According to GGA-PBE, Ca₃NbCAs₂ (P6̄m2, no. 187) has a mean atomic volume of 23 Å³/atom.
At the r2SCAN+rVV10 level, GeSi7C8 (R3m) (-0.8% biaxial strain in the (0001) plane) shows a mean atomic volume of 10 Å³/atom.
At the GFN1-xTB (tight binding) level, W₂S₃Se (P6̄m2, no. 187) (P6̄m2 chemical order, 20% hetero-pairs) (remark: doubtful: it relaxed to a cell whose proportions differ from the given one's by over 8%) shows a mean atomic volume of 17 Å³/atom.
According to PET-MAD-S 1.6 (machine-learned potential), Sn2Ge3 (Cm) (+2.25% biaxial strain in the (001) plane) has a mean atomic volume of 29 Å³/atom.
According to MEAM (force field), CrFe₂ (Fmmm, no. 69) (remark: not the ground state) has a mean atomic volume of 12 Å³/atom.
At the RPBE level, Sn₂GeSiO₈ (C2, no. 5) (+1.5% uniaxial strain parallel to [100]) shows a mean atomic volume of 17 Å³/atom.
At the GGA-PBEsol level, AsGa₂AlN₄ (Pm, no. 6) shows a mean atomic volume of 12 Å³/atom.
At the PBEsol+D3 level, table salt shows a mean atomic volume of 22 Å³/atom. Measurements on NaCl (Fm-3m) find a volume of 22.19 Å³/atom (diffraction).
At the GGA-PBEsol level, Si2CGe (Cm) (+1% biaxial strain in the (001) plane) shows a mean atomic volume of 15 Å³/atom.
According to GGA-PBEsol, Nb₂CN (Cmmm, no. 65) (atomic ordering with Cmmm symmetry) has a mean atomic volume of 11 Å³/atom.
According to PET-OMat-S (machine-learned potential), CsInTi₂O₆ (I4̄2m, no. 121) (external pressure of 4 GPa) has a mean atomic volume of 12 Å³/atom.
According to GGA-PBE, ZrNb₂TaSi₈ (C222, no. 21) ((001)-plane biaxial strain: +1.2%) has a mean atomic volume of 15 Å³/atom.
According to PET-MAD-S 1.6 (machine-learned potential), Al₆N₅P (P3m1, no. 156) ((0001)-plane biaxial strain: +1%) has a mean atomic volume of 12 Å³/atom.
According to PET-OMat-S (machine-learned potential), BC₂N (Pmm2, no. 25) has a mean atomic volume of 6 Å³/atom.
At the GGA-PBEsol level, Cd₃ZnS₃Se (P3m1, no. 156) shows a mean atomic volume of 24 Å³/atom.
According to PBE+D3, 1T-tin(IV) selenide (P3̄m1, no. 164) (-2% uniaxial strain parallel to [11̄00]) has a mean atomic volume of 26 Å³/atom. When unstrained SnSe2 (P-3m1) is measured, the volume is 25.74 Å³/atom (diffraction).